Computed values

| Formula | Symmetry | System | Functional | Remark | Result | measured |
|---|---|---|---|---|---|---|
| MoTiN | P3m1 | - | DFT (PBEsol) | - | directionally averaged resistivity–mean free path product 11.30 10⁻¹⁶ Ω m²; ρλ perpendicular to the c-axis 11.68 10⁻¹⁶ Ω m²; product of resistivity and electron mean free path along the c direction 10.61 10⁻¹⁶ Ω m²; ν_VRH 0.272; longitudinal acoustic velocity (polycrystalline average) 7.602 km/s; transverse elastic wave velocity in the polycrystal 4.256 km/s | - |
| TiTaW2 | Pmmm | - | DFT (PBE) | - | N(E) within ~0.2 eV of EF 1.219 states/eV per atom; average electron speed at the Fermi level 4.586 10⁵ m/s | - |
| LuTlO2 | R-3m | - | DFT (PBEsol) | - | mh* (harmonic average over directions) 0.525 m₀ | - |
| Ga2CdLi | P2/m | - | r2SCAN meta-GGA | - | lattice constant a 4.932 Å; b-axis length 5.851 Å; lattice parameter c 7.546 Å; ρ 6.060 g cm⁻³; average nearest-neighbor distance 2.753 Å; lattice angle β of the conventional cell 102.3 degrees | - |
| ScYSi2O7 | C2 | +0.75% (001) biaxial strain | PET-OMat-S (machine-learned potential) | - | volume per atom 13 Å³/atom | - |
| Al3NPAs | P3m1 | +2% (0001) biaxial strain | DFT (PBEsol) | without LO-TO splitting | highest Γ-point phonon frequency 665 cm^-1 | - |
| BaFCl | F-43m | at a pressure of 4 GPa | PBE+D3 | - | volume per atom 25 Å³/atom | BaFCl (P4/nmm) at ambient pressure: volume = 23.25 Å³/atom (diffraction) |
| ZrPI | - | sheet, +2% biaxial strain in its plane | PET-MAD-S 1.6 (machine-learned potential) | - | lowest zone-center optical phonon frequency (negative if imaginary) 80.36 cm^-1 | - |
| vanadium dioxide | I4/mmm | - | DFT (PBE) | - | N(E) within ~0.4 eV of EF 0.443 states/eV per atom; spin polarisation of the electronic states near the Fermi level 65.44 %; G_Hill 10.57 GPa; aggregate Young's modulus Y (VRH) 30.37 GPa; C11 80.68 GPa; C12 73.65 GPa | - |
| Mn2SbCl | P3m1 | - | AM05 | - | calculated VBM–CBM gap 0.0 eV | - |
| ZrHfN2 | C2/m | uniaxial strain ∥ [010]: -1.2% | DFT (PBE) | - | distance from zirconium to the furthest atom in its first coordination sphere 2.313 Å; ⟨ε⊥⟩ 0.338 % | - |
| HfTi2BaO6 | R32 | - | PET-OMat-S (machine-learned potential) | - | volume per atom 13 Å³/atom | - |
| AlGa2GdO6 | Cm | - | SevenNet-l3i5 (machine-learned potential) | - | G_Hill 51.69 GPa; aggregate Young's modulus Y (VRH) 136.3 GPa; ν_VRH 0.319; longitudinal acoustic velocity (polycrystalline average) 5.862 km/s; transverse elastic wave velocity in the polycrystal 3.022 km/s; Debye temperature (elastic) 436.3 K | - |
| PdIrMn2 | C2/m | +1% (001) biaxial strain | DFT (PBE) | - | N(E) within ~0.4 eV of EF 0.957 states/eV per atom; maximum site-projected spin moment 3.190 Bohr magnetons | - |
| TiSnBa2O6 | Fm-3m | (001) in-plane biaxial strain of +2%, no out-of-plane cell relaxation | DFT (PBE) | - | average nearest-neighbor distance 2.209 Å; shortest center-to-vertex distance in the Ti coordination polyhedron 1.992 Å; distance from titanium to the furthest atom in its first coordination sphere 2.037 Å | - |
| Ir3PtGeSi3 | Pm | - | PET-OMat-S (machine-learned potential) | - | bulk elastic modulus 192 GPa | - |
| InSb3Te6 | - | 2D slab | r2SCAN meta-GGA | doubtful | electron affinity 4.6 eV | - |
| PdPtTi2Si4 | Pm | at a pressure of 10 GPa | revTPSS | - | N(E) within ~0.2 eV of EF 0.387 states/eV per atom | - |
| PtSnS2Se2 | - | 2D slab, isotropic in-plane strain of +1.2% | rVV10 | doubtful | VBM depth below vacuum 6.1 eV | - |
| GeScSbTe4 | R3m | +1.6% (0001) biaxial strain | rev-vdW-DF2 | doubtful | N(E) within ~0.2 eV of EF 0.056 states/eV per atom | - |
| β-indium monoselenide | P63/mmc | +1.5% (0001) biaxial strain | PBEsol+D3(BJ) | - | lowest zone-center optical phonon frequency (negative if imaginary) 21.78 cm^-1 | - |
| GaBP2 | R3m | - | DFT (PBEsol) | - | conduction-band effective mass 0.32 m₀ | - |
| selenium | Pmma | - | r2SCAN+rVV10 | - | volume per atom 24 Å³/atom | Se (P21/c): volume = 29.81 Å³/atom (299 K, diffraction) |
| Fe2Mo2NbSc | Imm2 | uniaxial strain ∥ [010]: +1% | DFT (PBEsol) | - | volume per atom 15 Å³/atom | - |
| GeSb2Se4 | - | 2D slab, +1% in-plane uniaxial strain perpendicular to the shortest lattice vector | rev-vdW-DF2 | doubtful | VBM depth below vacuum 5.1 eV | - |
| Ta2LiNaO6 | Cmmm | - | GW (G0W0 from PBE) | - | calculated VBM–CBM gap 3.5 eV | - |
| tetragonal lead titanate | - | -2% (001) biaxial strain | r2SCAN meta-GGA | without LO-TO splitting | highest Γ-point phonon frequency 761 cm^-1 | unstrained PbTiO3 (tetragonal perovskite, P4mm): highest zone-centre phonon = 626.8 cm⁻¹ (ceramic, 300 K, unpolarised Raman) |
| Zr2SSe3 | - | 2D slab | DFT (PBE) | - | VBM depth below vacuum 5.7 eV | - |
| AlIn5P2As4 | Pm | - | DFT (PBE) | - | volume per atom 27 Å³/atom | - |
| Mo2WNbS8 | Pmm2 | -3% (010) biaxial strain | DFT-LDA | - | N(E) within ~0.4 eV of EF 0.242 states/eV per atom | - |
| La2FeScO6 | P4/mmm | at 10 GPa | DFT (PBEsol) | - | ΔV/V -4.741 % | - |
| tantalum nitride | P-6m2 | with the lattice vectors of WN | PET-OMAD-S (machine-learned potential) | - | bulk elastic modulus 397 GPa | TaN (P-6m2): bulk modulus = 369 GPa (powder, synchrotron XRD in a diamond anvil cell to 41 GPa) |